{"formula": "Nb", "sg": "Im-3m", "xc": "DFT-PBEsol", "unit-cell edge length a [Å]": 3.266, "ρ [g/cm^3]": 8.853, "avg. NN distance r_NN [Å]": 2.829, "expt.": "a = 3.3 Å (293 K, X-ray diffraction), density = 8.56 g/cm³ (bcc, polycrystal, 298 K, as-deposited CVD at 1150 C)"}
{"formula": "ordered Ge₀.₅Si₀.₅O₂", "sg": "Cmmm, No. 65", "case": "under biaxial strain of +1% in the (001) plane", "xc": "PET-OMat-S (machine-learned potential)", "E_strain [meV per atom]": 2.003, "⟨σ_∥⟩ (tension positive) [GPa]": 3.509}
{"formula": "Hf2S2SeTe", "case": "sheet, +1.2% biaxial strain in its plane", "xc": "DFT-PBEsol", "E_vac − E_VBM [eV]": 4.9}
{"formula": "YbNiSb", "sg": "F-43m", "xc": "DFT-PBEsol", "bulk elastic modulus [GPa]": 81}
{"formula": "ordered Li₄Sr₀.₅Ca₀.₅B₂O₆", "sg": "P2/m, No. 10", "xc": "PBE+D3(BJ)", "remark": "doubtful: it includes the strain energy of another functional's geometry", "formation energy [eV/atom]": -2.5}
{"formula": "GaInN2", "sg": "R-3m", "xc": "DFT-PBEsol", "remark": "without LO-TO splitting", "highest optical phonon frequency at Γ [cm-1]": 562}
{"formula": "Zn₅MnO₆", "sg": "P3m1, No. 156", "case": "[112̄0] axis strained uniaxially by -1.5%", "xc": "rigid-ion Morse (force field)", "E_strain [meV per atom]": 0.830, "tension-positive uniaxial stress [GPa]": -1.503}
{"formula": "Ti₂ZrPb₃O₉", "sg": "Pm, No. 6", "xc": "DFT-r2SCAN", "unit-cell edge length a [Å]": 5.838, "b-axis length [Å]": 3.981, "unit-cell edge length c [Å]": 8.983, "ρ [g/cm^3]": 7.843, "avg. NN distance r_NN [Å]": 2.026, "∠(a, c) of the conventional cell [deg]": 105.0}
{"formula": "AlNi₂W", "sg": "Fm3̄m, No. 225", "xc": "DFT (LDA)", "mean atomic volume [Å^3/atom]": 12}
{"formula": "MoSeTe", "sg": "P6̄m2, No. 187", "xc": "DFT-PBE", "hole effective mass (harmonic mean over directions) [m₀]": 0.797}
{"formula": "IrMoSi", "sg": "F4̄3m, No. 216", "case": "at the lattice parameters of MoCoSi", "xc": "DFT-PBE", "DOS within ~0.2 eV of E_F [states/eV per atom]": 0.595, "mean magnitude of the group velocity on the Fermi surface [10⁵ m/s]": 4.721}
{"formula": "B2 AlRu", "case": "uniaxially strained by -4.5% along [001], zero transverse strain", "xc": "PET-OMAD-S (machine-learned potential)", "E_strain [meV per atom]": 27.91, "tension-positive uniaxial stress [GPa]": -16.20}
{"formula": "AlGa₂PAs₂", "sg": "Imm2, No. 44", "xc": "PET-OMat-S+D3(BJ) (machine-learned potential)", "remark": "without LO-TO splitting", "highest optical phonon frequency at Γ [cm-1]": 425}
{"formula": "Al₂YBN₄", "sg": "Pm, No. 6", "xc": "DFT-PBE", "mean atomic volume [Å^3/atom]": 11}
{"formula": "LiH", "sg": "Fm3̄m, No. 225", "case": "under biaxial strain of -2.4% in the (111) plane", "xc": "GW (G0W0 from PBE)", "calculated minimum direct band gap [eV]": 4.779}
{"formula": "MnNaF₃", "sg": "Pm3̄m, No. 221", "xc": "MACE-MPA-0 (machine-learned potential)", "bulk elastic modulus [GPa]": 62}
{"formula": "TiTaAlC", "sg": "P63mc", "xc": "DFT-r2SCAN", "DOS within ~0.4 eV of E_F [states/eV per atom]": 0.322}
{"formula": "Al₂CoIr", "sg": "P4/mmm, No. 123", "xc": "DFT-PBE", "net spin moment [Bohr magnetons per atom]": 0.1}
{"formula": "ZrSiC₂", "sg": "P6₃mc, No. 186", "xc": "DFT-PBE", "electron effective mass m* [m₀]": 0.23}
{"formula": "α-Ga₂O₃", "case": "[0001] axis strained uniaxially by +2%", "xc": "DFT-PBEsol", "electron effective mass m* [m₀]": 0.22, "expt.": "Ga2O3 (alpha (corundum, rhombohedral), R-3c): electron mass = 0.316 m_e (film, along c, infrared ellipsometry)"}
{"formula": "ordered HfS₁.₂Se₀.₈", "sg": "P3̄m1, No. 164", "case": "P3̄m1 ordering, 10% unlike pairs", "xc": "optB88-vdW", "remark": "doubtful: the gap is so narrow that the bands may be crossed or inverted", "calculated energy gap [eV]": 0.1, "expt.": "HfS1.2Se0.8 (alloy, CdI2-type layered hexagonal, P-3m1): band gap = 1.66 eV (300 K, optical absorption)"}
{"formula": "cubic VPbO₃", "xc": "DFT-PBEsol", "remark": "doubtful", "largest single-site spin moment (m_max) [μB]": 0.317}
{"formula": "FePO₃", "sg": "R3m, No. 160", "xc": "LAK", "largest single-site spin moment (m_max) [μB]": 4.063}
{"formula": "Al₅Ag₃", "sg": "P4/mmm, No. 123", "case": "(001)-plane biaxial strain: +3%, cell clamped out of plane", "xc": "WC", "DOS within ~0.2 eV of E_F [states/eV per atom]": 0.344}